Simulation summary

When the (100) surface of V3Ru4Ni (I4/mmm) (6.3 Å film) is calculated with r2SCAN meta-GGA, the density of states within about 0.2 eV of the Fermi level is 1.095 states/eV per atom.
We ran DFT (PBEsol) on B-tantalum pentoxide and found that its shortest distance between two atoms is 1.848 Å.
We ran DFT (PBEsol) on the (001) surface of Nb6Mo5Ge (Immm) (20.3 Å film) and found that its density of states within about 0.2 eV of the Fermi level is 0.780 states/eV per atom.
We ran r2SCAN meta-GGA on a (010) slab of Ti₃V₂C₅ (roughly 8 angstroms thick) and found that its theoretical band gap is 0.00 eV.
We ran MACE-MPA-0 (machine-learned potential) on Zr₄Co₃NiBi₄ (P4̄3m, No. 215) and found that its volume is 20.1 Å³/atom.
We ran BEEF-vdW on Ge substituting for As in BaMn2PAs (I4mm) (1 in 5) and found that its spin polarisation near the Fermi level is -21.18 %, its net spin moment of the cell is 19.16 μB and its largest spin moment on one atom is 2.125 μB.
We ran r2SCAN meta-GGA on Au substituting for Zn (AuZn) (site 2 of 5) in Ca₂NiZn₇ (C222, No. 21) (sublattice concentration 1/21) (remark: doubtful) and found that its substitution energy is -0.51 eV.
We ran LDA+U on Se substituting for O (SeO) in delafossite copper indium oxide (R3̄m, No. 166) (sublattice concentration 1/14) and found that its theoretical widest gap near the Fermi level is 0.640 eV and its theoretical gap between filled and empty levels is 0.640 eV.
We ran vdW-DF-cx on a (110) slab of Y₅Te (about 13 Å thick, with scandium in place of the outermost yttrium) and found that its work function is 2.42 eV.
When neutral Mg on the In site (MgIn) in ordered Mg₁.₅Zn₀.₅In (P4/mmm, No. 123) (24-site supercell) is calculated with MS-B86bl, the density of states within about 0.4 eV of the Fermi level is 0.383 states/eV per atom.
When K₃TaSe₂Po₂ (Fmm2, No. 42) is calculated with HSE06 hybrid DFT, the theoretical widest gap near the Fermi level is 1.986 eV and the theoretical gap between filled and empty levels is 1.986 eV.
When the (110) surface of Heusler ScPd2Al (Fm-3m) (4.5 Å film) is calculated with r²SCAN+SOC (remark: doubtful: it includes the strain energy of another functional's geometry), the surface energy is 1.30 J/m2.
We ran BEEF-vdW on N substituting for C (NC) in MgLa₂MnC (P4/mmm, No. 123) (sublattice concentration 1/6) (remark: doubtful: it includes the strain energy of another functional's geometry) and found that its substitution energy is -1.83 eV.
When a neutral Ag vacancy defect (VAg) in Mg₂AgO₆I (R3, No. 146) (40-site supercell) is calculated with r2SCAN meta-GGA, the mean outward shift of the defect site's first shell of neighbours is -0.038 Å and the largest shift of a host atom is 0.122 Å.
We ran evGW0@r²SCAN on a two-dimensional (2D) nanosheet of ordered MoS₀.₅Te₁.₅ (Pmn2₁, No. 31) (1L) and found that its theoretical band gap is 1.94 eV.
When ZrNbO₄ (C2/m, No. 12) is calculated with HISS, the theoretical smallest direct gap is 1.876 eV.
We ran DFT (PBEsol) on YGa₆ (P4/nbm, No. 125) and found that its volume is 18.4 Å³/atom. In the lab, it shows a volume of 19.07 Å³/atom (diffraction).
We ran TASK on Lu substituting for Ca (LuCa) in ilmenite-type calcium stannate (dopant: Lu, 12.5%) and found that its theoretical widest gap near the Fermi level is 4.542 eV and its theoretical gap between filled and empty levels is 0.000 eV. In the lab, undoped CaSnO3 (R-3) shows a band gap of 4.4 eV (powder, optical absorption).
We ran DFT-LDA on the (110) Ag₂SnTe₃ surface (Cmc2₁, No. 36) (13.5-Å-thick slab) and found that its ionization energy is 5.09 eV.
When the (100) KAg₂VO₄ surface (I4̄2m, No. 121) (8.7-Å-thick slab) is calculated with DFT-LDA, the theoretical smallest direct gap is 1.092 eV.
When Bi substituting for Te (BiTe) (site 2 of 3) in Ba₂GaTe₄ (P2₁/m, No. 11) (sublattice concentration 1/16) is calculated with HSE06 hybrid DFT (remark: doubtful: the k-mesh, or the interpolation on it, may be too coarse), the density of states within about 0.4 eV of the Fermi level is 0.210 states/eV per atom.
We ran DFT (PBEsol) on the (112̄0) BaSbAs surface (P3m1, No. 156) (14.4-Å-thick slab) and found that its surface energy is 0.33 J/m2.
We ran r2SCAN meta-GGA on a neutral Ca interstitial (Caᵢ) in Ca₂Zn₇Al (P4̄m2, No. 115) (30 atoms per supercell, pure elements as reference) (remark: doubtful) and found that its formation energy is 1.75 eV.
When Se substituting for P (SeP) in La₆AsP₂Te₃ (P1̄, No. 2) (sublattice concentration 1/8) is calculated with HSE06 hybrid DFT, the density of states within about 0.4 eV of the Fermi level is 0.350 states/eV per atom.